DFT results

Compound	Space group	System	Functional	Remark	Result	measured
Mo3InTe3	P63/m, no. 176	(0001)-oriented surface, 9.2 Å thick	DFT-r2SCAN	-	conduction band minimum below the vacuum level 4.44 eV	-
ordered W0.5Mo0.5Se2	Pmma, no. 51	neutral W self-interstitial, 24-site supercell	PBE+D3(BJ)	-	maximum host-atom displacement 1.050 Å	-
HfW2MoN4	Pm	-	DFT (LDA)	-	E_form -0.99 eV atom⁻¹	-
In2NP	P3m1, no. 156	(11-20)-oriented surface, 7.8 Å thick	DFT-HSE06	-	computed band gap E_g 1.20 eV	-
hexagonal ZnTe	P63mc, no. 186	substitutional Ga on the Zn site, site fraction 1/18	DFT-PBEsol	-	lattice parameter a 4.308 Å; unit-cell parameter c 7.050 Å; average distance from the impurity site to the 4 nearest atoms 2.721 Å; per-atom volume change ΔV/V_0 1.250 %	-
ordered Ba0.5Sr0.5ZrO3	P4/mmm, no. 123	-	PBE0+D3(BJ)	-	computed band gap E_g 5.47 eV	-
ordered Sc0.5Al0.5N	R-3m, no. 166	(10-10)-oriented surface, 4.4 Å thick	DFT-PBE	doubtful: it includes the strain energy of another functional's geometry	E_surf 2.82 J m⁻²	-
Sc3AlN4	P-43m	-	MACE-MPA-0 (machine-learned potential)	-	formation energy referenced to the F-43m phases of AlN and ScN 87.53 meV atom⁻¹	-
ordered Al0.5Ga0.5As	P4/mmm, no. 123	-	GFN1-xTB (tight binding)	-	incompressibility 78 GPa	-
ordered RuGe0.25Si0.75	R3, no. 146	neutral Ru antisite on the Ge site, 32-site supercell	DFT-r2SCAN	doubtful: the moment doesn't fit the electron count, so bands are partly filled on this k-mesh	total spin moment m_s of the cell 1.296 μ_B; max. atomic spin moment m_s 0.546 μ_B	-
GeO2	P43212, no. 96	(100)-oriented surface, 5.0 Å thick	DFT-HSE06	-	computed band gap E_g 5.29 eV	bulk GeO2 (amorphous): optical gap = 5.6 eV (absorption edge, fused glass)
ordered NiGe0.5Si0.5	Pmc21, no. 26	(010)-oriented surface, 16.9 Å thick	DFT-PBEsol	-	mean nearest-neighbour (NN) spacing 2.282 Å; distance between the top and bottom atomic planes of the slab 15.40 Å; shortest interatomic contact 2.210 Å	-
Fe3NiB4	Pm, no. 6	-	DFT (LDA)	doubtful: it includes the strain energy of another functional's geometry	E_form -0.49 eV atom⁻¹	-
B4 MgSe	-	-	DFT-PBEsol	-	incompressibility 48 GPa	MgSe (Fm-3m): bulk modulus = 62.8 GPa (powder, energy-dispersive X-ray diffraction under pressure)
As2S3	-	neutral S vacancy (site 1 of 2) in a sheet, 30-atom cell	DFT-PBEsol	-	thickness t measured between outermost atomic centres 2.755 Å; average outward breathing displacement of the defect's nearest neighbours 0.013 Å; maximum host-atom displacement 0.231 Å	-
CdSiCTe	R3m, no. 160	substitutional In on the Cd site, site fraction 1/7	DFT-r2SCAN	-	lattice parameter a 3.926 Å; unit-cell parameter c 20.20 Å; average distance from the impurity site to the 3 nearest atoms 2.231 Å; per-atom volume change ΔV/V_0 -0.159 %	-